Simulation summary

Bi₂Se₂IBr in Pm, no. 6, +2.4% uniaxial strain along [001]
functional: LDA
remark: without LO-TO splitting
highest optical phonon frequency at Γ: 178 cm⁻¹

MgZnHg₂SeTe₃ in Pmm2, no. 25
functional: r²SCAN
remark: without LO-TO splitting
highest optical phonon frequency at Γ: 254 cm⁻¹

orthorhombic HgO, +1% biaxial strain in the (001) plane
functional: HSE06+D3
remark: without LO-TO splitting
highest optical phonon frequency at Γ: 624 cm⁻¹

MgScHf in I4mm, no. 107
functional: GGA-PBEsol
remark: without LO-TO splitting
highest optical phonon frequency at Γ: 243 cm⁻¹

Hf2Si2TeSe in P4mm
functional: GGA-PBEsol
remark: without LO-TO splitting
highest optical phonon frequency at Γ: 328 cm⁻¹

Zn₅S₂SeTe₂ in Cm, no. 8, +2% biaxial strain in the (001) plane, other dimensions held
functional: Stillinger-Weber (force field)
remark: without LO-TO splitting
highest optical phonon frequency at Γ: 414 cm⁻¹

Nb₆Cr in C2/m, no. 12, -0.5% uniaxial strain along [100]
functional: r²SCAN
remark: without LO-TO splitting
highest optical phonon frequency at Γ: 232 cm⁻¹

Co₂NiAl₂ in R3m, no. 160
functional: r²SCAN
remark: without LO-TO splitting
highest optical phonon frequency at Γ: 378 cm⁻¹

FeSi-type RuSi in P2₁3, no. 198, -3% biaxial strain in the (111) plane
functional: GGA-PBEsol
remark: without LO-TO splitting
highest optical phonon frequency at Γ: 478 cm⁻¹

ZrTiNb₂N₄ in Pmmm, no. 47
functional: GGA-PBEsol
remark: without LO-TO splitting
highest optical phonon frequency at Γ: 594 cm⁻¹

KGaH₄ in F4̄3m, no. 216
functional: GGA-PBEsol
remark: without LO-TO splitting
highest optical phonon frequency at Γ: 1801 cm⁻¹

LiInS2 in Pmn21
functional: PET-OMAD-S (machine-learned potential)
remark: without LO-TO splitting
highest optical phonon frequency at Γ: 423 cm⁻¹
experimental value: LiInS2 (Pna21): highest zone-centre phonon = 400 cm⁻¹ (at room temperature, by infrared reflectivity, on a single crystal)

MgZnO₂ in R3m, no. 160, +2% biaxial strain in the (0001) plane
functional: GGA-PBEsol
remark: without LO-TO splitting
highest optical phonon frequency at Γ: 529 cm⁻¹

KNa₂P in Pmmn, no. 59, +0.75% biaxial strain in the (001) plane
functional: r²SCAN
remark: without LO-TO splitting
highest optical phonon frequency at Γ: 234 cm⁻¹

KRhSe₂ in R3m, no. 160, -1.5% biaxial strain in the (0001) plane
functional: r²SCAN
remark: without LO-TO splitting
highest optical phonon frequency at Γ: 239 cm⁻¹

Ag₂TeBr₆ in R3̄, no. 148, on the lattice of Ag2TeCl6
functional: rVV10
remark: without LO-TO splitting
highest optical phonon frequency at Γ: 187 cm⁻¹